At the r²SCAN's bands with HSE06's correction to the gap (with spin-orbit coupling) level, Ge2SeS (Pmc2_1, orthorhombic) (temperature: 600, carriers: holes, doping: 19) shows a theoretical Eg (with SOC) of 1.54 eV. Experimentally, Ge2SeS (alloy, Pnma) has a band gap of 1.38 eV (polarised absorption and photoreflectance).
According to DFT-r2SCAN, Ba2Ag3InSn4 (P-4m2, tetragonal) has an enthalpy of formation of -0.45 eV atom⁻¹.
At the perturbation theory (r²SCAN) level, orthorhombic tin(II) sulfide (Pnma, orthorhombic) (temperature: 600, bands: hse06, carriers: holes, doping: 19) shows an ε_inf specified in the AMSET settings of 12.4.
At the DFT-r2SCAN level, Rh3ZnGa2 (P4/mmm, tetragonal) shows an enthalpy of formation of -0.70 eV atom⁻¹.
According to G0W0@r²SCAN, with spin-orbit coupling where it matters, at 300 K, YMoB4 (Pbam, orthorhombic) (start: r²SCAN, carriers: electrons) has a conduction-band density of states mass from G₀W₀ of 1.44 m_e.
According to DFT-PBEsol, Sc3Nb4C3N4 (R-3m, rhombohedral) has an enthalpy of formation of -1.36 eV atom⁻¹.
At the phonons at Γ and the response to a field (r²SCAN) level, stannite-type Cu2HgSiTe4 (temperature: 600, bands: hse06, carriers: holes, doping: 19) shows an AMSET input static dielectric constant ε0 of 17.4 and an effective PO phonon energy ħω_PO of 12 meV.
According to r²SCAN+rVV10, Zn2BeTe3 (Cmc21) has an enthalpy of formation of -0.50 eV atom⁻¹.